DFT results

Within HSE06 hybrid DFT, Mg2Cd8S6Te3Se [Pm] is found to have an alloy formation enthalpy from the R3m parent compounds MgCd4S3Se2 and MgCd4S3Te2 of 5.239 meV atom⁻¹. BaMg2AgSi [Fmm2] was studied in HSE06 hybrid DFT, where its computed band gap equals 0.00 eV. Within HSE06 hybrid DFT, the (11-20) face of CsIrS2 (cesium iridium sulfide) [P63/mmc] (3.8 Å film) (remark: doubtful: it includes the strain energy of another functional's geometry) is found to have a surface formation energy of 0.51 J/m². Vanadium replacing Sn in BaAu2SnS4 (barium gold tin sulfide) [C2221] (1 in 4) was studied in vdW-DF2, where its total spin magnetic moment of the cell equals 1.015 Bohr magnetons and its maximum site-projected spin moment equals 0.933 Bohr magnetons. Within r2SCAN meta-GGA, the (10-10) face of Mn-Ga-Sn compound Mn2Ga2Sn [P-3m1] (7.5 Å film) is found to have a work function Φ of 4.11 eV. Within GGA-PBEsol, the (100) face of GdTiO3 (gadolinium titanium oxide) [Pnma] (8.4 Å film) (remark: doubtful) is found to have a work function Φ of 3.02 eV. Within PET-MAD-S 1.6 (machine-learned potential), the Pt-Zn-Ga compound Pt5Zn4Ga [P4/mmm] is found to have an elastic constant C44 of 71.53 GPa, a Poisson's ratio (Voigt–Reuss–Hill average) of 0.353, a polycrystalline longitudinal elastic wave velocity v_l of 4.092 km s⁻¹, a shear sound speed (polycrystalline) of 1.949 km s⁻¹ and an elastic Debye temperature θ_D of 268.9 K. Within GGA-PBEsol, the (100) surface of LuScO3 [Pnma] (11.3 Å film) is found to have a conduction band minimum below the vacuum level of 2.61 eV. The (110) face of Y2PdGe (yttrium palladium germanide) [Amm2] (11.5 Å film) was studied in GGA-PBEsol, where its density of states within about 0.2 eV of the Fermi energy equals 0.616 states/eV per atom. Within HSE06 hybrid DFT, B_{i}⁰ in Ba-Pd-Au-Sn compound Ba2Pd3AuSn4 [P-4m2] (30-atom cell, from the pure elements) (remark: doubtful: it includes the strain energy of another functional's geometry) is found to have a ΔE_f of 2.58 eV. Within DFT-LDA, V_{Ca}⁰ in Ca-Zn-Ga compound Ca2ZnGa7 [P-4m2] (30-atom cell, from the pure elements) (remark: doubtful: it includes the strain energy of another functional's geometry) is found to have a ΔE_f of 2.95 eV. Within MACE-MPA-0 (machine-learned potential), the (110) surface of NbNi2Al [P4/mmm] (17.6 Å film) is found to have a surface formation energy of 1.91 J/m². Hf substituting for Ti in Ti3Rh2In3 [P-62m] (1 in 9) was studied in HSE06 hybrid DFT, where its density of states within about 0.4 eV of the Fermi energy equals 0.348 states/eV per atom. the Ti-Pt-Al compound TiPtAl5 [P4/mmm] was studied in SCAN, where its density of states within about 0.4 eV of the Fermi energy equals 0.452 states/eV per atom. Within MACE-MPA-0 (machine-learned potential), Ba2PdO3 [Immm] is found to have a cell volume per atom of 18.2 Å³ per atom. In the lab, it shows a volume of 17.39 Å³/atom (diffraction). Within HSE06 hybrid DFT, Ru_{Nb} (7-fold site) in Nb5Se4 (niobium selenide) [I4/m] (1 in 15) is found to have a substitutional energy of 1.53 eV. Within r2SCAN meta-GGA, Rb2PdSSe [Imm2] is found to have a computed E_g (direct) of 1.698 eV. Within rVV10, a 2D sheet of ZnAs2F12 [P-1] (2 layers) is found to have a conduction band minimum below the vacuum level of 6.86 eV. Within DFT-LDA, the (110) face of Mg-Sc-In compound MgSc3In2 [P4/mmm] (5.0 Å film) is found to have a work function Φ of 4.19 eV. The (001) surface of ScNi4As2 [P42/mnm] (3.7 Å film) was studied in GGA-PBEsol, where its density of states within about 0.2 eV of the Fermi energy equals 0.912 states/eV per atom. Within HSE06 hybrid DFT, Bi_{Te} in Ag2ZnSnS3Te [P1] (1 in 5) (remark: doubtful) is found to have a computed maximum gap around the Fermi energy of 0.608 eV. The (110) surface of Fe4CoPd2Ni [P4mm] (5.6 Å film) was studied in GGA-PBEsol, where its density of states within about 0.2 eV of the Fermi energy equals 0.822 states/eV per atom, its spin polarization near the Fermi level equals -67.14 % and its maximum site-projected spin moment equals 3.180 Bohr magnetons. Within HSE06 hybrid DFT, a (11-20)-oriented Mg2Cd3S4Te surface [R3m] (4.2 Å film) is found to have an IP of 6.56 eV. InAl5Te3Se3 [Cm] was studied in r2SCAN+D3(BJ), where its mean interatomic distance between aluminum and its 4 nearest neighbouring atoms equals 2.558 Å. Sn_{Cd} in B2 YbCd (1 in 16) was studied in r2SCAN-L (remark: doubtful: it includes the strain energy of another functional's geometry), where its substitutional energy equals -0.82 eV. PbSnSe2 (lead tin selenide) [R-3m] was studied in r2SCAN meta-GGA, where its lattice parameter a equals 4.312 Å, its c lattice constant equals 42.29 Å, its D_calc equals 7.080 g/cm3, its mean nearest-neighbor separation equals 3.040 Å and its minimum nearest-neighbour distance equals 3.017 Å. The (101) face of BaNiAuP (barium nickel gold phosphide) [P4/nmm] (7.3 Å film) was studied in PET-MAD-S 1.6 (machine-learned potential), where its surface formation energy equals 0.73 J/m². Fe_{Bi} (site 1 of 2) in La4Bi3Te (lanthanum bismuth telluride) [I4/mmm] (1 in 12) was studied in PET-OMat-S (machine-learned potential), where its substitutional energy equals 3.90 eV. Within HSE06 hybrid DFT, the (10-10) face of CaLa2ZrO6 (calcium lanthanum zirconium oxide) [R-3] (6.9 Å film) is found to have a computed E_g (direct) of 4.648 eV. Ge_{Ag} in α-AgGaO2 [R-3m] (1 in 7) was studied in vdW-DF2 (remark: doubtful), where its total spin magnetic moment of the cell equals 0.481 Bohr magnetons and its maximum site-projected spin moment equals 0.191 Bohr magnetons. La8P4Se2S [C2/m] was studied in GGA-PBEsol, where its cell volume per atom equals 28.0 Å³ per atom. Sc3Fe4Ge2Si2 [Immm] was studied in vdW-DF2 (remark: not the ground state), where its density of states within about 0.4 eV of the Fermi energy equals 0.944 states/eV per atom, its spin polarization near the Fermi level equals -34.56 % and its maximum site-projected spin moment equals 1.595 Bohr magnetons.